r²SCAN+D3(BJ) predicts that monoclinic ZrS₃ in P2₁/m, monoclinic (under biaxial strain of -2% in the (001) plane) has a maximum distance from S to its first-shell neighbors of 2.682 Å and an out-of-plane strain normal to (001) of 1.155 %. DFT-PBE predicts that CsCl-type AuZn has a mean atomic volume of 16.2 A^3/atom. In the lab, AuZn (Pm-3m) shows a volume of 15.58 Å³/atom (diffraction). DFT-PBEsol gives monoclinic ZrPtS₂Te₂ in Cm, monoclinic an electronic DOS in a window of about ±0.4 eV centered on the Fermi energy of 0.269 states/eV per atom. DFT-PBEsol gives orthorhombic Ti₃VSi₄ in Pmmm, orthorhombic a unit-cell parameter a of 3.504 Å, a unit-cell parameter b of 4.176 Å, a c-axis length of 7.521 Å, a theoretical density of 4.630 g/cc and a mean nearest-neighbour distance of 2.558 Å. rSCAN predicts that tetragonal Mn₂NiAu in P4/mmm, tetragonal has an electronic DOS in a window of about ±0.2 eV centered on the Fermi energy of 0.493 states/eV per atom, an average Fermi velocity of 5.694 10⁵ m/s, a spin polarization around the Fermi energy of -39.57 % and a maximum site-projected spin moment of 3.996 Bohr magnetons. DFT-PBE predicts that a nanosheet of PtZrSSe₃ (in-plane εxx = εyy = +1.5%) (remark: doubtful) has a conduction band minimum below the vacuum level of 4.88 eV. DFT-PBEsol predicts that tetragonal HfZr₂N₃ in I4/mmm, tetragonal has a mean atomic volume of 11.7 A^3/atom. HSE06@PBE predicts that trigonal RbAu₃Se₂ in P3̄m1, trigonal (+0.75% uniaxial strain parallel to [0001]) has a theoretical minimum vertical band gap of 2.624 eV. rev-vdW-DF2 predicts that trigonal W₂SSeTe₂ in P3m1, trigonal has a heat of formation of -0.35 eV per atom. DFT-r2SCAN gives PdNi3Si4 in Pm an electronic DOS in a window of about ±0.2 eV centered on the Fermi energy of 0.254 states/eV per atom. DFT-r2SCAN predicts that tetragonal GaPO₄ in I4̄, tetragonal (+3.6% uniaxial strain parallel to [110]) has an energy difference ΔE with respect to the unstrained lattice of 1.664 meV per atom and a tension-positive uniaxial stress of 1.289 GPa. DFT-r2SCAN gives orthorhombic Zr₄HfO₁₀ in Immm, orthorhombic an electron effective mass of 0.90 m0. BLYP+U predicts that cubic ReO3 in Pm-3m has an average Fermi velocity of 7.966 10⁵ m/s. rigid-ion Morse (force field) predicts that SnSiO4 in Pmn21 has a mean atomic volume of 10.1 A^3/atom. TPSS gives monoclinic Li₆NbAsO₈ in P2, monoclinic a theoretical minimum vertical band gap of 3.596 eV. DFT-PBEsol predicts that Cs6AuCuO2 in P-6m2 (-1% biaxial strain in the (0001) plane) has a mean atomic volume of 35.4 A^3/atom.